According to PET-OMAD-S (machine-learned potential), ordered InAs0.25P0.25Sb0.5 (Pm, monoclinic) has a volume per atom of 30.6 A^3/atom.
According to DFT (PBEsol), HfSiO4 (Cmmm, orthorhombic) has a volume per atom of 10.2 A^3/atom. Experiment gives HfSiO4 (I41/amd) a volume of 10.73 Å³/atom (diffraction).
According to PET-OMAD-S+D3(BJ) (machine-learned potential), HgZnSeTe (P3m1) has a volume per atom of 27.3 A^3/atom.
At the MACE-MPA-0 (machine-learned potential) level, ordered In0.25Ga0.75As0.75Sb0.25 (Cm, monoclinic) shows a volume per atom of 26.7 A^3/atom.
According to DFT (PBE), MnCu5 (P2/m) has a volume per atom of 12.4 A^3/atom.
According to DFT (PBEsol), Ba4Te3S (Pm-3m) has a volume per atom of 39.6 A^3/atom.
At the PBE+D3(BJ) level, ordered In0.5Ga0.5S (P63mc, hexagonal) shows a volume per atom of 23.7 A^3/atom.
At the DFT (PBEsol) level, Pt3Ga (R-3m) shows a volume per atom of 14.7 A^3/atom. In experiments on Pt3Ga (P4/mbm), the volume is 14.76 Å³/atom (diffraction).